{"formula": "W9Zr intermetallic", "sg": "#187", "xc": "AM05", "volume per atom [Å³ per atom]": 16.5}
{"formula": "SbSe2", "sg": "#15", "xc": "PET-OMAD-S (machine-learned potential)", "volume per atom [Å³ per atom]": 27.3}
{"formula": "LiPdGa2 intermetallic", "sg": "#225", "xc": "PBE", "volume per atom [Å³ per atom]": 14.8, "lab value": "volume 13.87 Å³/atom (diffraction)"}
{"formula": "In6PNAs4", "sg": "#25", "case": "(001) plane strained biaxially by +2.4%", "xc": "PET-OMat-S (machine-learned potential)", "volume per atom [Å³ per atom]": 26.9}
{"formula": "MoRe2O9 (molybdenum rhenium oxide)", "sg": "#123", "case": "(100) plane strained biaxially by +2%", "xc": "PBEsol", "volume per atom [Å³ per atom]": 13.9}
{"formula": "CuMnV2Se7 (copper manganese vanadium selenide)", "sg": "#5", "xc": "PET-OMat-S (machine-learned potential)", "volume per atom [Å³ per atom]": 23.9}
{"formula": "Li2AsPS6", "sg": "#8", "case": "(100) plane strained biaxially by +3%", "xc": "PBE", "volume per atom [Å³ per atom]": 23.7}
{"formula": "ordered Si2.5Ge0.5N4", "sg": "#6", "case": "-2.4% [010] uniaxial strain", "xc": "PET-MAD-S 1.6 (machine-learned potential)", "volume per atom [Å³ per atom]": 10.5}
{"formula": "YSc2N3", "sg": "C2/m", "case": "+0.5% biaxial strain in the (100) plane", "xc": "PBE", "volume per atom [Å³ per atom]": 12.7}
{"formula": "ScGaN2", "sg": "I41/amd", "xc": "PET-OMAD-S (machine-learned potential)", "volume per atom [Å³ per atom]": 10.4}
{"formula": "hexagonal close-packed tin", "xc": "PBEsol", "volume per atom [Å³ per atom]": 26.0, "lab value": "Sn (I41/amd): volume 27.06 Å³/atom (298 K, diffraction)"}
{"formula": "ordered Ge0.4Si0.6C", "sg": "#156", "case": "(0001) plane strained biaxially by +3%", "xc": "PET-OMat-S (machine-learned potential)", "volume per atom [Å³ per atom]": 11.8}
{"formula": "ZnPbO2 (zinc lead oxide)", "sg": "#99", "xc": "vdW-DF-cx", "remark": "doubtful: it relaxed to a cell whose proportions differ from the given one's by over 8%", "volume per atom [Å³ per atom]": 14.9}
{"formula": "orthorhombic germanium monosulfide", "xc": "rVV10", "volume per atom [Å³ per atom]": 22.2, "lab value": "volume 20.48 Å³/atom (diffraction)"}
{"formula": "As4O4SeTe", "sg": "#12", "xc": "MACE-MPA-0 (machine-learned potential)", "volume per atom [Å³ per atom]": 20.5}
{"formula": "ordered Sn0.2Si0.3Ge0.5", "sg": "#44", "case": "+1.5% [010] uniaxial strain", "xc": "r²SCAN", "volume per atom [Å³ per atom]": 24.2}
{"formula": "ZrTe2 (zirconium ditelluride)", "sg": "#164", "case": "(0001) plane strained biaxially by +0.75%", "xc": "LDA", "volume per atom [Å³ per atom]": 28.0}
{"formula": "Cr2Pd3C (chromium palladium carbide)", "sg": "#212", "xc": "PBE", "volume per atom [Å³ per atom]": 13.2}
{"formula": "2H-tungsten diselenide", "sg": "#194", "case": "(0001) plane strained biaxially by +2.4%", "xc": "optB88-vdW", "volume per atom [Å³ per atom]": 22.2, "lab value": "unstrained WSe2 (P63/mmc): volume 20.26 Å³/atom (diffraction)"}
{"formula": "fluorite-type Al2Cu", "case": "(111) plane strained biaxially by -0.5%", "xc": "PBE", "volume per atom [Å³ per atom]": 16.1, "lab value": "unstrained Al2Cu (I4/mcm): volume 14.96 Å³/atom (diffraction)"}
{"formula": "cristobalite-like boron phosphate", "case": "(001) plane strained biaxially by +0.8%", "xc": "PBEsol", "volume per atom [Å³ per atom]": 10.8, "lab value": "unstrained BPO4 (I-4): volume 10.38 Å³/atom (diffraction)"}
{"formula": "CdCo3O4 (cadmium cobalt oxide)", "sg": "#8", "xc": "PET-OMat-S (machine-learned potential)", "remark": "not the ground state", "volume per atom [Å³ per atom]": 13.4}
{"formula": "ordered Sc0.6Ga0.4N", "sg": "#139", "case": "(001) plane strained biaxially by +2.4%", "xc": "PBE", "volume per atom [Å³ per atom]": 11.2}
{"formula": "BaSrZr2O6 (barium strontium zirconium oxide)", "sg": "#38", "case": "(001) plane strained biaxially by +4.5%", "xc": "PBEsol", "volume per atom [Å³ per atom]": 15.3}
{"formula": "GeCSi6", "sg": "Cm", "xc": "GFN1-xTB (tight binding)", "volume per atom [Å³ per atom]": 19.2}
{"formula": "bcc molybdenum", "xc": "PBE", "volume per atom [Å³ per atom]": 15.8, "lab value": "volume 15.57 Å³/atom (diffraction)"}
{"formula": "Cd3SSe2", "sg": "#44", "xc": "Stillinger-Weber (force field)", "volume per atom [Å³ per atom]": 26.7}
{"formula": "AgNa3O2 (silver sodium oxide)", "sg": "#166", "xc": "MACE-MPA-0+D3(BJ) (machine-learned potential)", "volume per atom [Å³ per atom]": 19.6, "lab value": "AgNa3O2 (Ibam): volume 14.74 Å³/atom (diffraction)"}
{"formula": "ordered Hf0.25Ti0.75Si", "sg": "#47", "case": "(001) plane strained biaxially by -1%", "xc": "PET-MAD-S 1.6 (machine-learned potential)", "volume per atom [Å³ per atom]": 15.0}
{"formula": "W2Mo", "sg": "Fmmm", "case": "-1.5% uniaxial strain along [100]", "xc": "EAM (force field)", "volume per atom [Å³ per atom]": 15.7}
{"formula": "Se (selenium)", "sg": "#152", "case": "pressure: 4.5 GPa", "xc": "LDA", "volume per atom [Å³ per atom]": 21.8, "lab value": "Se (P3121) at ambient pressure: volume 26.10 Å³/atom (diffraction)"}
{"formula": "Hf4Mo2BN", "sg": "#164", "xc": "PET-OMAD-S (machine-learned potential)", "volume per atom [Å³ per atom]": 15.6}